DFT results

In1 Si1 Te4 Tl1 Zn1 in I222, No. 23 by HSE06 hybrid DFT -> mean electron effective mass 0.42 m_e
Cu1 Ga2 Pd4 Sc1 in P4/mmm, No. 123 by OFR2 -> formation energy -0.63 eV/atom
zinc metasilicate in R3c, No. 161 by HISS -> volume 8.2 Å³/atom; vs experiment: ZnSiO3 (C2/c): volume 11.05 Å³/atom (diffraction)
ordered Hg<sub>0.25</sub>Zn<sub>0.75</sub>S in P-43m, No. 215 by DD-r²SCANH -> theoretical smallest direct gap 2.758 eV
Tl3Ga3SeS2Te3 in P1, at 2 GPa by rVV10 -> theoretical band gap 0.00 eV
Ba1 Na1 O6 Zr2 in P4/mmm, No. 123 by SevenNet-0 (machine-learned potential) -> volume 15.1 Å³/atom
wurtzite boron monophosphide by MVS -> theoretical band gap 1.13 eV; vs experiment: BP (F-43m): band gap 2.0 eV (300 K)
CoZn3Te4 in P-42m by r2SCAN meta-GGA -> hole mass (harmonic mean over directions) 0.602 m_e, shear modulus (Hill average) 24.19 GPa, Young's modulus (Hill average) 62.48 GPa, elastic constant C11 71.05 GPa, elastic constant C12 39.82 GPa, elastic constant C13 39.34 GPa
Al1 Bi1 Cu1 in P6<sub>3</sub>mc, No. 186 by PET-OMAD-S (machine-learned potential) -> volume 21.1 Å³/atom
tantalum(III) nitride in P6<sub>3</sub>/mmc, No. 194 by r²SCAN+SOC -> volume 10.7 Å³/atom; vs experiment: volume 9.89 Å³/atom (diffraction)
platinum manganese in Pmma, No. 51 by HSE06 hybrid DFT (remark: not the ground state; doubtful) -> volume 15.4 Å³/atom; vs experiment: MnPt (P4/mmm): volume 14.66 Å³/atom (diffraction)
Co1 Ir1 La1 Ti2 in Cmcm, No. 63 by BEEF-vdW -> formation energy -0.51 eV/atom
Cd3 Mg2 Se3 Te2 in R3m, No. 160, uniaxial strain ∥ [0001]: -2.4% by HSE06 hybrid DFT -> mean transverse strain 0.707 %
In2 S1 Sn1 in R-3m, No. 166 by HSE06 hybrid DFT -> theoretical band gap 0.00 eV
Al1 Ca2 O6 Ta1 in Fm-3m, No. 225 by SG4 -> mean electron effective mass 0.73 m_e
Ir1 Na1 S1 Se1 in R3m, No. 160 by MS-PBEl -> theoretical band gap 0.52 eV